Simulation summary

Q: What does HSE06 give for half-Heusler ScNiBi?
A: The computed E<sub>g</sub> (direct) is 1.389 eV.

Task: estimate the PBEsol result for ScAlN2 in R3m (+0.5% uniaxial strain along [1-100]).
Answer: VRH shear modulus G 56.86 GPa, Young's modulus (Voigt–Reuss–Hill average) 153.0 GPa, energy relative to the unstrained structure 0.170 meV per atom, uniaxial stress (+ tensile, − compressive) 0.975 GPa and Poisson's ratio (Hill) 0.345

Q: What does PBEsol give for Pb<sub>2</sub>HgTe<sub>3</sub> in P-3m1?
A: The formation enthalpy is -0.2 eV atom⁻¹.

Q: What does PET-MAD-S 1.6 (machine-learned potential) give for cubic indium phosphide in F-43m (at 2 GPa)?
A: The mean phonon thermal conductivity κ<sub>ph</sub> at a temperature of 300 K is 67.78 W/(m·K) and the Tr(κ<sub>L</sub>)/3 at room temperature with zero isotopic mass variance is 68.51 W/(m·K).
In experiments on InP (F-43m) at ambient pressure, the thermal conductivity is 68 W/(m K) (300 K, handbook value).

Q: What does PBE give for hawleyite (cadmium sulphide) (-2.4% biaxial strain in the (001) plane)?
A: The volume is 26 Å^3/atom.
When unstrained CdS (F-43m) is measured, the volume is 24.81 Å³/atom (diffraction).

Q: What does PBEsol give for CaCuSe2 in P4/mmm?
A: The formation enthalpy is -0.9 eV atom⁻¹.

Task: estimate the PBEsol result for LiPtIn2 in Fm-3m (remark: without LO-TO splitting).
Answer: ω<sub>max</sub>(Γ) 306 1/cm

Task: estimate the r2SCAN result for bcc vanadium.
Answer: density of states within about 0.2 eV of the Fermi energy 1.657 states/eV per atom, avg. Fermi velocity v<sub>F</sub> 4.142 10⁵ m/s, orientationally averaged unscreened plasma frequency 8.216 eV and orientationally averaged ρλ figure of merit 3.531 10⁻¹⁶ Ω m²
In experiments on it, the plasma energy is 5.2 eV.

Q: What does GW (G0W0 from LDA) give for rock-salt NaBr in Fm-3m (+1% uniaxial strain along [001])?
A: The computed E<sub>g</sub> (direct) is 6.522 eV.
Experimentally, unstrained NaBr (Fm-3m) has a band gap of 7.1 eV.

Q: What does PBEsol give for D022 TaGa<sub>3</sub>?
A: The bulk modulus K is 141 GPa.

Q: What does PBEsol give for HT-LCO (at 15 GPa) (remark: without LO-TO splitting)?
A: The ω<sub>max</sub>(Γ) is 630 1/cm.
As measured, LiCoO2 (rhombohedral layered, R-3m) at ambient pressure has a highest zone-centre phonon of 595 cm⁻¹ (Raman spectroscopy).

Q: What does GW (G0W0 from PBE) give for rock-salt potassium chloride in Fm-3m (at 2 GPa)?
A: The computed E<sub>g</sub> (direct) is 8.327 eV.
Experimentally, KCl (Fm-3m) at ambient pressure has a band gap of 8.7 eV (single crystal, direct).

Q: What does optB88-vdW give for fcc iridium (-1.5% biaxial strain in the (001) plane)?
A: The volume is 14 Å^3/atom.
Experiment gives unstrained Ir (Fm-3m) a volume of 14.15 Å³/atom (diffraction).

Task: estimate the GLLB-SC result for Ca3Ga3SnGe2H3 in R3.
Answer: effective mass of electrons 0.21 mₑ

Q: What does PBE give for antifluorite Rb2S in Fm-3m (+0.75% uniaxial strain along [001]) (remark: doubtful)?
A: The reciprocal of the direction-averaged inverse hole effective mass is 2.709 mₑ.

Q: What does LDA (VWN) give for B11 ZrAg in P4/nmm (+3.6% uniaxial strain along [110])?
A: The density of states within about 0.2 eV of the Fermi energy is 0.576 states/eV per atom and the avg. Fermi velocity v<sub>F</sub> is 4.599 10⁵ m/s.

Task: estimate the LDA result for NaCl-type calcium sulfide (at 4 GPa).
Answer: static dielectric constant 11
Measurements on CaS (Fm-3m) at ambient pressure find a static permittivity of 9.3.

Task: estimate the r2SCAN result for CaZn2O3 in I4/mmm.
Answer: reciprocal of the direction-averaged inverse hole effective mass 0.982 mₑ

Task: estimate the PET-OMAD-S (machine-learned potential) result for strontium iodide in Fm-3m (remark: without LO-TO splitting).
Answer: ω<sub>max</sub>(Γ) 86 1/cm

Task: estimate the PBE+D3(BJ) result for AgIn3 in P-6m2 (remark: doubtful).
Answer: avg. Fermi velocity v<sub>F</sub> 10.80 10⁵ m/s

Q: What does PET-OMAD-S (machine-learned potential) give for TaW<sub>2</sub> in I4/mmm (remark: without LO-TO splitting)?
A: The ω<sub>max</sub>(Γ) is 197 1/cm.

Task: estimate the PET-OMAD-S (machine-learned potential) result for NbWSi<sub>4</sub> in P4/mmm.
Answer: formation enthalpy -0.5 eV atom⁻¹

Q: What does MACE-MPA-0 (machine-learned potential) give for TiRuNiAl in P4mm?
A: The elastic constant C<sub>44</sub> is 82.90 GPa, the Poisson's ratio (Hill) is 0.302, the aggregate compressional wave velocity V<sub>P</sub> is 6.392 km s⁻¹, the transverse sound velocity v<sub>t</sub> of the polycrystalline aggregate is 3.405 km s⁻¹ and the θ<sub>D</sub>^el is 475.4 K.

Task: estimate the PET-OMAD-S (machine-learned potential) result for CaCd<sub>2</sub>P<sub>2</sub> in P-3m1 (+2.4% biaxial strain in the (0001) plane).
Answer: mean phonon thermal conductivity κ<sub>ph</sub> at a temperature of 300 K 2.704 W/(m·K), lattice thermal conductivity perpendicular to the c axis at room temperature 2.915 W/(m·K), c-axis lattice thermal conductivity at room temperature 2.281 W/(m·K) and Tr(κ<sub>L</sub>)/3 at room temperature with zero isotopic mass variance 2.738 W/(m·K)